First-principles data

Compound; Space group; System; Functional; Remark; Result; experimental value
NbNiCo4; F-43m; -; DFT-PBEsol; without LO-TO splitting; ω_max(Γ) 420 1/cm; -
tetragonal ZrO2; -; under +4.5% shear between [100] and [001]; TASK; -; calculated minimum direct band gap 5.365 eV; ZrO2 (tetragonal, P42/nmc): smallest direct gap = 5.87 eV (film, nanostructure, 5 nm layers in Al2O3 nanolaminate, Al2O3 absorption subtracted, optical transmission and reflection)
Sc3SiC; Pm-3m; -; DFT-HSE06; -; calculated E_g 0.0 eV; -
Bi2STeCl2; P3m1; uniaxially strained by +1% along [0001]; DFT (LDA); -; calculated E_g 0.9 eV; -
CsRb3Sr2Ca2As4; Fmm2; -; SevenNet-l3i5 (machine-learned potential); -; "transverse wave speed c_T in a polycrystalline solid 1.292 km/s; Debye characteristic temperature from elastic data 127.4 K"; -
Ta3NbN4O4; Cm; -; DFT-HSE06; -; calculated E_g 3.1 eV; -
CaCuGe; P4/nmm; -; HSEsol; -; V/N 20 Å³ per atom; CaCuGe (Pna21): volume = 19.46 Å³/atom (diffraction)
Ga2S2Te; Cc; uniaxial strain ∥ [100]: +3%, transverse dimensions constant; DFT-PBEsol; -; calculated E_g 1.6 eV; -
Au3Cd; Pm-3m; -; r²SCAN+rVV10+SOC; -; N(E) within ~0.2 eV of E_F 0.307 states/eV per atom; -
AsSeBr; R3m; -; HSE06+D3(BJ); -; V/N 25 Å³ per atom; -
Cu4ZrTe4; I-42m; in the Cu4TiTe4 lattice; DFT-PBEsol; -; lowest zone-center optical phonon frequency (negative if imaginary) 58.03 1/cm; -
LaGa2; I41/amd; -; DFT-PBEsol; -; ρλ along the c-axis 16.51 10⁻¹⁶ Ω m²; -
gray tin (Sn); -; +1.5% (001) biaxial strain; PBEsol+D3(BJ); -; V/N 34 Å³ per atom; unstrained Sn (Fd-3m): volume = 34.19 Å³/atom (diffraction)
TaMo6; R-3m; -1% (0001) biaxial strain; DFT-PBEsol; -; "N(E) within ~0.2 eV of E_F 0.496 states/eV per atom; energy relative to the unstrained structure 4.019 meV per atom; mean in-plane stress σ_∥ (positive = tensile) -4.210 GPa"; -
ZrWIr6; P4/mmm; -; PET-OMat-S (machine-learned potential); -; lowest zone-center optical phonon frequency (negative if imaginary) 107.6 1/cm; -
MnAl; Pm-3m; +1.6% (110) biaxial strain; DFT-r2SCAN; -; lowest zone-center optical phonon frequency (negative if imaginary) 281.9 1/cm; -